According to PBEsol+D3, SSeSn (No. 156) (+1.6% biaxial strain in the (0001) plane, other dimensions held) has an orientationally averaged effective hole mass (harmonic average) of 0.993 mₑ.
At the PBE level, AgAlCs2F6 (No. 225) (remark: doubtful) shows an orientationally averaged effective hole mass (harmonic average) of 5.822 mₑ.
At the PBEsol level, AlAs4Ga3 (No. 156) (+0.75% uniaxial strain along [0001]) shows a cell volume per atom of 23.1 Å³/atom.
At the SevenNet-l3i5+D3(BJ) (machine-learned potential) level, wurtzite GaP (P63mc) (remark: without LO-TO splitting) shows a highest optical phonon frequency at Γ of 346 1/cm. When GaP (zinc blende, F-43m) is measured, the highest zone-centre phonon is 367 cm⁻¹ (Raman spectroscopy).
According to PBEsol, Al2LaLuO6 (No. 121) (-1% biaxial strain in the (001) plane) has an electron band mass of 0.71 mₑ.
According to optB88-vdW, L12 Pt3Ti (remark: doubtful) has a density of states N(E) averaged over approximately E_F ± 0.2 eV of 0.387 states/eV per atom.
At the HSE06 level, rubidium pertechnetate (No. 88) (at 3 GPa) shows a calculated E_gap of 4.84 eV.
At the PBEsol level, Ag2Cl3 (No. 167) (on the lattice of Ag2Br3) shows a density of states N(E) averaged over approximately E_F ± 0.2 eV of 1.246 states/eV per atom.
At the HSE06@PBE level, ZrO2 (P42/nmc) (+2% biaxial strain in the (110) plane, other dimensions held) shows a calculated minimum vertical band gap of 6.078 eV. In the lab, ZrO2 (tetragonal, P42/nmc) shows a smallest direct gap of 5.87 eV (film, nanostructure, 5 nm layers in Al2O3 nanolaminate, Al2O3 absorption subtracted, optical transmission and reflection).
According to PBE, a two-dimensional crystal of AlHO2 (-1.2% uniaxial strain in its plane, at right angles to a shortest lattice vector) (remark: doubtful: the differences between the cells may be largely numerical noise or rounding) has an orientationally averaged effective hole mass (harmonic average) of 0.771 mₑ.
According to PBEsol, ZnCdSeTe (Pmm2) has an orientationally averaged effective hole mass (harmonic average) of 0.153 mₑ.
At the PBEsol level, Hf3NbO8 (No. 65) shows a density of states N(E) averaged over approximately E_F ± 0.4 eV of 0.402 states/eV per atom.